Compound	Space group	Case	Theory	Remark	Result	observed
Cu₄NaS₄	P3̄m1	-	AM05	-	volume 16.3 Å³/atom	-
Ag2CdGeSe3Te	Cm	-0.5% uniaxial strain along [100]	r2SCAN	-	energy relative to the unstrained cell 0.104 meV/atom; uniaxial stress, positive in tension -0.223 GPa	-
Pt₉FeV₂	P4/mmm	-	PET-OMat-S (machine-learned potential)	-	lowest optical phonon at the zone centre (negative if imaginary) 61.25 cm⁻¹	-
Sc₄AsSe₃	Cmmm	uniaxially strained by +3% along [010]	SevenNet-l3i5 (machine-learned potential)	-	energy relative to the unstrained cell 6.845 meV/atom; uniaxial stress, positive in tension 3.453 GPa	-
Pd₇Ta	I4/mmm	biaxial ε_∥ = +3%, (110) plane	SevenNet-0 (machine-learned potential)	-	energy relative to the unstrained cell 17.51 meV/atom; mean in-plane stress, positive in tension 5.867 GPa	-
Co₆IrCu₂Ru₆	Cm	uniaxially strained by -1.6% along [001]	PBEsol	not the ground state	density of states within about 0.4 eV of the Fermi level 1.335 states/eV per atom; spin polarisation near the Fermi level -11.77 %; largest spin moment on one atom 1.290 μB; energy relative to the unstrained cell 4.195 meV/atom; uniaxial stress, positive in tension -7.214 GPa	-
ZrGd₃O	P4̄m2	-	HSEsol	-	net magnetic moment 0.00 μB/atom	-
SnLa₂Br₂	R3̄m	-	optPBE-vdW	-	lowest optical phonon at the zone centre (negative if imaginary) 61.44 cm⁻¹	-
Tl2CdTiS4	I-42m	-	HSE06	-	mean electron effective mass 0.31 m_e	-
PdBaS₂	Cmcm	biaxial ε_∥ = -1%, (001) plane	optB88-vdW	-	volume 25.6 Å³/atom	-
NiPt₆Co	P4/mmm	-	HSE06	-	density of states within about 0.2 eV of the Fermi level 0.510 states/eV per atom; spin polarisation near the Fermi level 4.13 %; largest spin moment on one atom 2.462 μB	-
Y₃C₂	R3̄m	-	r²SCAN-L	doubtful: it includes the strain energy of another functional's geometry	formation energy -0.46 eV/atom	-
Ga₂AuPd	P4/mmm	-	r²SCAN+SOC	doubtful	mean Fermi velocity 9.839 10⁵ m/s	-
IrTa₂	I4/mmm	uniaxial strain ∥ [001]: +2%, transverse dimensions constant	r2SCAN	-	density of states within about 0.2 eV of the Fermi level 0.919 states/eV per atom; mean Fermi velocity 3.913 10⁵ m/s; energy relative to the unstrained cell 7.878 meV/atom; uniaxial stress, positive in tension 7.545 GPa	-
Ca2Co3Cd	R-3m	spins 120° order	HISS	-	net magnetic moment 0.00 μB/atom	-
Ti₄Ta₃	I4/mmm	-	PBEsol	-	bulk modulus 147 GPa	-
V₂TiSrO₈	P3̄m1	biaxial ε_∥ = +3.6%, (112̄0) plane	r2SCAN	doubtful	hole mass (harmonic mean over directions) 2.104 m_e	-
RuLuCa₂O₆	C2/m	-	SevenNet-0 (machine-learned potential)	-	volume 12.9 Å³/atom	-
HfGe₂	Cmcm	-	PBEsol	-	volume 17.5 Å³/atom	volume 18.03 Å³/atom (diffraction)
α-MoB	-	at a pressure of 2 GPa	r2SCAN	-	lattice constant a 3.109 Å; lattice constant c 16.93 Å; density 8.666 g/cm³; mean distance to the nearest neighbour 2.085 Å; shortest distance from Mo to its first shell of neighbours 2.309 Å; longest distance from Mo to its first shell of neighbours 2.503 Å	MoB (MoB type, I41/amd) at ambient pressure: a = 3.11 Å; MoB (α, I41/amd) at ambient pressure: density 8.8 g/cm³
GeBr₄	I4̄2m	at a pressure of 3 GPa	LDA	doubtful	mean electron effective mass 0.89 m_e	-
In₂Cu₂AgAu₂	C2/m	-	r2SCAN	-	formation energy -0.07 eV/atom	-
B₂AsSb	Aem2	-	PBE0	-	theoretical band gap 2.16 eV	-
Hg₂Cd₂S₃Se	Pm	biaxial ε_∥ = -2.25%, (010) plane	HSE06	-	lattice constant a 5.841 Å; lattice constant b 4.321 Å; lattice constant c 8.252 Å; density 6.387 g/cm³; mean distance to the nearest neighbour 2.552 Å; shortest distance from Cd to its first shell of neighbours 2.531 Å	-
La4ZnAg2In	R-3m	-	r2SCAN	-	volume 28.4 Å³/atom	-
XeC2O4F2	C2/m	-	rVV10	-	bulk modulus 12 GPa	-
In₃MgBa	I4̄m2	at a pressure of 3 GPa	r2SCAN	-	lattice constant a 4.726 Å; lattice constant c 12.37 Å; density 6.085 g/cm³; mean distance to the nearest neighbour 3.010 Å; shortest distance from In to its first shell of neighbours 2.810 Å; longest distance from In to its first shell of neighbours 2.903 Å	-
Ba₃P₂O₂S₆	P3̄m1	-	TPSSh	-	theoretical band gap 2.98 eV	-
Ga₃Ni₁₂Ir	P4/mmm	-	MS-PBEl	-	density of states within about 0.4 eV of the Fermi level 0.821 states/eV per atom; spin polarisation near the Fermi level -29.50 %; largest spin moment on one atom 0.568 μB	-
ordered Al₀.₅Ga₀.₅N	P3m1	-	SCAN0	-	theoretical smallest direct gap 4.782 eV	-
ordered Hf₀.₇₅Zr₀.₂₅O₂	Cc	-	HSE06	-	formation energy -3.60 eV/atom	-
Al8P5Sb3	Amm2	-	PBEsol	-	lowest optical phonon at the zone centre (negative if imaginary) 46.41 cm⁻¹	-